With DFT (PBEsol), we obtain for Pb2Zn2S3Se (P3m1) a formation energy of -0.5 eV per atom.
Calculations on cubic TaOs$_2$In (Fm-3m, cubic) with DFT-LDA yield a formation energy of 0.0 eV per atom.
With DFT (r2SCAN), we obtain for Ba2SbBr (P4/mmm) a formation energy of -1.8 eV per atom.
Calculations on tetragonal ScN (P4$_2$/mnm, tetragonal) with RPA@r²SCAN yield a formation energy of -1.8 eV per atom. In experiments on ScN (Fm-3m), the formation enthalpy is -75 kcal/mol, or -1.63 eV/atom (298 K).
With PET-MAD-S 1.6 (machine-learned potential), we obtain for rhombohedral ZnGaAsS (R3m, rhombohedral) a formation energy of -0.7 eV per atom.
Calculations on hexagonal CaPt$_6$B$_2$ (P6/mmm, hexagonal) with vdW-DF-cx (remark: doubtful: it includes the strain energy of another functional's geometry) yield a formation energy of -0.5 eV per atom.
Calculations on SrMg3Ga (Cmcm) with PET-MAD-S 1.6 (machine-learned potential) yield a formation energy of -0.2 eV per atom.
Calculations on orthorhombic YAlGe (Cmcm, orthorhombic) with r²SCAN+D3(BJ) yield a formation energy of -0.6 eV per atom.
Calculations on rhombohedral Ba$_4$MgSe$_5$ (R-3m, rhombohedral) with optB86b-vdW (remark: doubtful: it includes the strain energy of another functional's geometry) yield a formation energy of -1.9 eV per atom.
With rMS-RPBEl, we obtain for rhombohedral TlCoF$_6$ (R-3, rhombohedral) (remark: doubtful: it includes the strain energy of another functional's geometry) a formation energy of -1.6 eV per atom.
With DFT-LDA, we obtain for monoclinic Ga$_4$AlAs$_3$N$_2$ (C2, monoclinic) a formation energy of -0.5 eV per atom.
Calculations on AlTaO4 (P2/c) with MS0 yield a formation energy of -3.1 eV per atom.
With DFT (PBEsol), we obtain for spinel CdAl$_2$O$_4$ a formation energy of -2.5 eV per atom. When it is measured, the formation enthalpy is -1917 kJ/mol (298 K, Kubaschewski's thermochemical tables).
Calculations on orthorhombic Hg$_6$SeTe$_5$ (Pmm2, orthorhombic) with PET-MAD-S 1.6 (machine-learned potential) yield a formation energy of -0.2 eV per atom.
With DFT (PBEsol), we obtain for monoclinic ScAlN$_2$ (C2/m, monoclinic) a formation energy of -1.6 eV per atom.
With MACE-MPA-0+D3(BJ) (machine-learned potential), we obtain for orthorhombic MgZnGeO$_4$ (Cmc2$_1$, orthorhombic) a formation energy of -2.1 eV per atom.
With MACE-MPA-0+D3(BJ) (machine-learned potential), we obtain for Cu2ThBr6 (P-31m) a formation energy of -1.3 eV per atom.
Calculations on triclinic Sr$_2$Si$_3$GeO$_{10}$ (P-1, triclinic) with vdW-DF-cx (remark: doubtful: it includes the strain energy of another functional's geometry) yield a formation energy of -2.8 eV per atom.
With DFT (PBEsol), we obtain for rhombohedral CaRhCl$_6$ (R-3m, rhombohedral) a formation energy of -1.2 eV per atom.
Calculations on rhombohedral Ga$_2$Se$_2$Te (R-3m, rhombohedral) with r²SCAN+rVV10 yield a formation energy of -0.4 eV per atom.
Calculations on K2TiO3 (Imm2) with TM yield a formation energy of -2.4 eV per atom. When K2TiO3 (Cmcm) is measured, the formation enthalpy is -1610 kJ/mol.
Calculations on CaCu4Sn (F-43m) with mBEEF yield a formation energy of -0.2 eV per atom.
With AM05, we obtain for tetragonal Na$_2$HfCl$_4$Br$_2$ (I4/m, tetragonal) (remark: doubtful: it includes the strain energy of another functional's geometry) a formation energy of -1.7 eV per atom.
With DFT (r2SCAN), we obtain for Ti5MoN6 (P-62m) a formation energy of -1.5 eV per atom.